Calculated properties

Within PET-MAD-S 1.6+D3(BJ) (machine-learned potential), ZnSiO₃ (space group C2/m) (uniaxial strain ε = +1% along [010]) is found to have a V/N of 9.4 Å³/atom. When unstrained ZnSiO3 (C2/c) is measured, the volume is 11.05 Å³/atom (diffraction).
ordered GeS₁.₅Se₀.₅ (space group P3m1) was studied in PBE+D3(BJ), where its V/N equals 20.1 Å³/atom.
MoSnSe₄ (space group P2/m) was studied in rev-vdW-DF2, where its V/N equals 23.5 Å³/atom.
Co2NiSi6 (space group P-3m1) was studied in MACE-MPA-0 (machine-learned potential), where its V/N equals 13.1 Å³/atom.
Within PBEsol, wurtzite AlN (space group P6₃mc) (uniaxial strain ε = +2.4% along [0001]) is found to have a V/N of 10.6 Å³/atom. Experimentally, unstrained AlN (P63mc) has a volume of 10.43 Å³/atom (diffraction).
Within PET-OMat-S (machine-learned potential), CeCuZn (space group Imm2) is found to have a V/N of 19.4 Å³/atom.
Mn₆Mo₆C (space group Fd3̄m) was studied in PBE, where its V/N equals 12.7 Å³/atom.
3R-MoS2 (space group R3m) (-1.5% biaxial strain in the (0001) plane) was studied in PBE+D3(BJ), where its V/N equals 16.8 Å³/atom. Measurements on unstrained MoS2 (R3m) find a volume of 17.73 Å³/atom (diffraction).
Co₄NaSb₁₂ (space group Im3̄) was studied in PBE, where its V/N equals 22.7 Å³/atom.
Cr₂ScCuSe₆ (space group R3) was studied in PBEsol, where its V/N equals 19.2 Å³/atom.
Nb3VO8 (space group Cmmm) (+2.4% uniaxial strain along [001]) was studied in r2SCAN, where its V/N equals 11.6 Å³/atom.
Within vdW-DF-cx, CaH₁₂O₆Br₂ (space group P321) (uniaxial strain ε = -0.5% along [0001]) is found to have a V/N of 10.2 Å³/atom. Measurements on unstrained CaH12O6Br2 (P321) find a volume of 11.04 Å³/atom (diffraction).